First-principles data

formula  symmetry  case  method  remark  result  observed
In5As2Sb3  No. 166  (11-20) facet, 6.1 Å thick  PBEsol  -  surface energy 0.53 J/m²  -
Sr2ZnO3  C2/c  (001) surface, 5.9 Å film  HSE06  -  mean distance to the nearest neighbour 2.078 Å; distance between the film's outermost nuclei 4.938 Å; shortest distance between two atoms 1.902 Å  -
NaCl-type NpN  -  (001) facet, 14.4 Å thick  LDA  -  surface energy 1.86 J/m²  -
SO3  P21/c  Sb substituting for S, 25% Sb  PBEsol+SOC  -  net spin moment of the cell 1 μB; largest spin moment on one atom 0.565 μB; largest orbital moment on one atom, in size 0.005 μB  -
Nb3Te4  P63/m  -  optB88-vdW  -  density of states within about 0.4 eV of the Fermi level 0.475 states/eV per atom  -
Ta2NbWSe8  Pmm2  N substituting for Se (next to 1 Ta and 2 W), 1 in 16  HSEsol  -  density of states within about 0.4 eV of the Fermi level 0.380 states/eV per atom  -
ScRuGa  P-62m  neutral Ru-on-Ga antisite (next to 3 Ru and 6 Sc), 27-atom cell, from the pure elements  r2SCAN  -  defect formation energy 1.61 eV  -
Ba3RhC3N3  No. 176  (0001) facet, 5.7 Å thick  PBEsol  -  electron affinity 1.70 eV  -
AgAuAl2O4  No. 187  (11-20) facet, 4.3 Å thick  vdW-DF-C09  doubtful: it includes the strain energy of another functional's geometry  surface energy 1.92 J/m²  -
AgCu2  No. 164  (11-20) facet, 6.7 Å thick  PBEsol  -  calculated band gap 0.00 eV  -
HfTi3Cr3N7  No. 107  -  MGGAC  not the ground state  density of states within about 0.4 eV of the Fermi level 0.309 states/eV per atom; spin polarisation near the Fermi level -4.85 %; largest spin moment on one atom 2.732 μB  -
Mg2Pd3Zn4  No. 12  -  PBEsol  -  density of states within about 0.2 eV of the Fermi level 0.298 states/eV per atom; shear modulus (Hill average) 37.19 GPa; Young's modulus (Hill average) 100.7 GPa; Poisson's ratio (Hill average) 0.354; longitudinal speed of sound in a polycrystal 4.544 km/s; transverse speed of sound in a polycrystal 2.162 km/s  -
K2InBiBr6  R3  Ti substituting for Bi, 1 in 4  r2SCAN  -  calculated widest gap near the Fermi level 0.764 eV  -
CuNb2O6  No. 2  (100) facet, 14.6 Å thick  PBEsol  not the ground state  largest spin moment on one atom 0.601 μB  -
Ti6CuAl5  No. 65  -  LAK  -  density of states within about 0.4 eV of the Fermi level 0.832 states/eV per atom  -
YB4  No. 127  cadmium replacing yttrium, sublattice concentration 1/8  r2SCAN+SOC  -  substitution energy 4.96 eV  -
BaScAuS3  Cmcm  neutral Au-on-S antisite (3-fold site), 36-atom cell, from the pure elements  PET-OMAD-S+D3(BJ) (machine-learned potential)  -  defect formation energy 2.96 eV  -
La2PdNiCu  No. 11  -  HSE06  doubtful: it includes the strain energy of another functional's geometry  energy of formation -0.50 eV per atom  -
VPd5  No. 65  (010) facet, 22.8 Å thick  PBEsol  -  surface energy 1.68 J/m²  -
CaMgS2  No. 63  (001) facet, 10.9 Å thick  PBEsol+D3(BJ)  -  electron affinity 2.12 eV  -
Ta2AgF12  P-1  -  rVV10  -  density of states within about 0.4 eV of the Fermi level 0.231 states/eV per atom  -
ScAu5  No. 189  -  PET-OMAD-S (machine-learned potential)  -  bulk modulus 146 GPa  -
NaIn2BiI6  No. 146  neutral vacancy on the indium sublattice (site 1 of 2), supercell size: 30 atoms, reference: pure elements  r2SCAN  -  defect formation energy 1.14 eV  -
SrCu2O2  No. 141  -  HSE06  -  lattice constant a 5.499 Å; lattice constant c 9.791 Å  a = 5.469, c = 9.826 Å (powder)
Ca2Zn3GaGe4  No. 21  mercury replacing zinc (4-fold site), sublattice concentration 1/9  PBEsol  doubtful: it relaxed to a cell whose proportions differ from the given one's by over 8%  substitution energy 0.31 eV  -
Y2ZnAl  No. 123  (110) facet, 5.0 Å thick  PBEsol  doubtful  density of states within about 0.2 eV of the Fermi level 1.117 states/eV per atom  -
Ni9AlGe2  No. 123  -  r2SCAN  -  lattice constant a 3.529 Å; lattice constant c 10.61 Å  -
In2GaTe2Se  I4mm  neutral Te vacancy (next to 1 Ga and 5 In), 30-atom cell  HSE06  -  density of states within about 0.4 eV of the Fermi level 0.277 states/eV per atom  -
CsCeCuS3  No. 63  thorium replacing cerium, sublattice concentration 1/6  HSE06  -  calculated widest gap near the Fermi level 1.935 eV; calculated gap between filled and empty levels 1.935 eV  -
NbAsO5  No. 85  (100) facet, 9.9 Å thick  HSE06  -  calculated band gap 3.90 eV  -
Nb3W4Mo  No. 99  (110) facet, 4.5 Å thick  HSE06  -  density of states within about 0.2 eV of the Fermi level 0.991 states/eV per atom  -
Mg4Co  C2/c  -  LDA  -  density of states within about 0.4 eV of the Fermi level 0.629 states/eV per atom; spin polarisation near the Fermi level -32.05 %; largest spin moment on one atom 0.871 μB  -